## ZnBeTe2 [I-42d, #122]
GW (G₀W₀@r2SCAN) results
calculated minimum direct energy gap: 3.22 eV
Z factor at the valence band edge: 0.80
Z(CBM): 0.81
calculated SOC-corrected band gap: 2.88 eV
calculated Eg^dir (with SOC): 2.94 eV

## BaBi4O6Br2 [I4/mmm]
hybrid DFT (HSE06) results
calculated minimum direct energy gap: 0.75 eV
calculated SOC-corrected band gap: 0.06 eV
calculated Eg^dir (with SOC): 0.59 eV

## K3CoO3 [P63/m]
hybrid DFT (HSE06) results
calculated minimum direct energy gap: 3.59 eV

## ZrTe6Cl6 [Pbcm, #57]
r2SCAN+rVV10 results
calculated minimum direct energy gap: 1.36 eV
calculated SOC-corrected band gap: 1.23 eV

## Mg3IrO6 [R-3, #148]
hybrid DFT (HSE06) results
calculated minimum direct energy gap: 1.94 eV

## PbInAlCl6 [P312]
hybrid DFT (HSE06) results
calculated minimum direct energy gap: 4.15 eV
calculated SOC-corrected band gap: 3.42 eV
calculated Eg^dir (with SOC): 3.57 eV

## C4H14GaN [Pnma, #62]
r2SCAN+rVV10 results
calculated minimum direct energy gap: 5.88 eV

## LaYS3 [Pnma, #62]
hybrid DFT (HSE06) results
calculated minimum direct energy gap: 3.40 eV
calculated SOC-corrected band gap: 3.26 eV
experimental value: LaYS3 (P21/m): band gap = 2.0 eV (at an unstated temperature)